DFT results

YCCl (space group P21/c)
functional: r2SCAN+rVV10
photon-energy span of the optically clear window above the lowest-lying plasmon mode: 0.28 eV
bandwidth of hyperbolic dispersion: 1.54 eV
C* value in CIELAB colour space: 3
lightness L*: 54
colour coordinate a*: 3
b* value: 1

Li2CdGeO4 (space group Pmn21)
functional: r2SCAN, averaged at 300 K
mean hole effective mass m_h*: 2.64 m_0

LiPtCu6 (space group P4/mmm)
functional: r2SCAN meta-GGA
total magnetic moment per atom: 0.00 μB per atom

Na3VOS3 (space group Cmc21), gap: HSE06, wavelength: 589, thickness: 500
functional: r2SCAN+rVV10 with independent particles and HSE06's gap, at long wavelengths
n(0) (IPA): 2.15
IPA birefringence Δn(0) in the static limit: 0.280

TlSb (space group Fm-3m)
functional: r2SCAN meta-GGA
calculated density: 9.03 g/cm³
E_hull (compound itself excluded from the hull): 206 meV atom⁻¹
cohesive energy: 2.14 eV per atom
D(E_F): 0.62 per eV per atom

CsNaHg4 (space group P6/mmm)
functional: DFT (PBEsol)
ρ_el-ph (T = 300 K, lowest-resistivity direction): 43.02 micro-ohm cm
resistivity anisotropy ρ_max/ρ_min: 3.34
resistivity due to phonon scattering at 77 K, calculated with Ziman's formula: 13.97 micro-ohm cm
phonon-limited (1/ρ)(dρ/dT) at T = 300 K: 0.33 % per K
Drude relaxation time at 300 K: 6.3 fs
plasma frequency (PBEsol): 3.73 eV

Li2PbO2 (space group Fdd2)
functional: DFT (PBE)
total magnetic moment per atom: 0.00 μB per atom

Hf2AsS2 (space group R-3m)
functional: rev-vdW-DF2
volume: 21.2 Å³/atom

BeGaF5 (space group C2/c)
functional: r2SCAN meta-GGA
high-frequency dielectric constant: 1.97

scheelite-type ScVO4 (space group I41/a)
functional: r2SCAN meta-GGA
total magnetic moment per atom: 0.00 μB per atom

GaSbO4 (space group P21212), gap: HSE06, wavelength: 532, thickness: 500
functional: r2SCAN with independent particles and HSE06's gap, at 532 nm
n at 532 nm (for ħω < direct E_g): 2.01
refractive-index anisotropy Δn at 532 nm (when below the direct energy gap): 0.034

Sn3Se2Br2 (space group P21/m)
functional: r2SCAN meta-GGA
total magnetic moment per atom: 0.00 μB per atom

1T-TaS2, wavelength: 1550, thickness: 10
functional: r2SCAN meta-GGA
b* value: 21
C* value in CIELAB colour space: 21
fraction of incident solar radiation absorbed by a flat surface: 55 %
visible light transmittance of a film 10 nm thick: 58 %
bandwidth of hyperbolic dispersion: 0.40 eV
variation of reflectance R with polarisation at 1550 nm: 77 points

ilmenite-type TiSnO3
functional: optB86b-vdW
volume: 15.4 Å³/atom

KNi2Se3 (space group R-3m)
functional: r2SCAN meta-GGA
theoretical bandgap: 0.51 eV

(H3O)2SnCl6 (space group P321)
functional: r2SCAN+rVV10
calculated density: 2.54 g/cm³
E_hull (compound itself excluded from the hull): 13 meV atom⁻¹
cohesive energy: 3.10 eV per atom

Y4N2S3 (space group P-3m1)
functional: r2SCAN+rVV10
volume: 19.9 Å³/atom

WO3 (space group P6mm)
functional: a learned potential, harmonic, on a structure that the potential relaxed and DFT didn't
lowest zone-center optical phonon frequency (MLIP, imaginary shown as negative): -138 cm^-1
lowest vibrational wavenumber among modes that double the unit cell (machine-learned force field, negative when imaginary): -107 cm^-1
largest imaginary phonon frequency from a machine-learning potential (given as negative, 0 if none): -138 cm^-1
highest phonon wavenumber calculated with a machine-learning force field: 1063 cm^-1

CsNbB2O6 (space group Pmn21)
functional: r2SCAN meta-GGA
high-frequency dielectric constant: 3.23
lowest optical phonon frequency at Γ: 21 cm^-1
highest zone-centre vibrational frequency including the LO shift: 1529 cm^-1
mean polar phonon frequency: 110 cm^-1

LiAuS2 (space group C2/m)
functional: HSE06 hybrid DFT
theoretical direct band gap: 1.80 eV

CdZrO3 (space group R3c), temperature: 300
functional: Boltzmann equation in r2SCAN
r²SCAN-calculated mean κ_ph at 300 K: 5.75 W/m·K

Na2SrPb (space group P63/mmc)
functional: r2SCAN meta-GGA
total magnetic moment per atom: 0.00 μB per atom

SbOCl (space group Pnma)
functional: r2SCAN+rVV10
volume: 22.2 Å³/atom
measured: SbOCl (P21/c): volume 22.66 Å³/atom (diffraction)

CaTiN2 (space group P63/mmc)
functional: r2SCAN+rVV10
m*_DOS,e: 0.96 m_0
minimum directional electron effective mass: 0.31 m_0
heaviest principal electron mass: 0.43 m_0
splitting between the lowest and next conduction bands at the conduction band minimum: 1.25 eV
DOS effective mass m_d* for holes: 2.91 m_0
lowest hole effective mass in any crystal direction: 0.31 m_0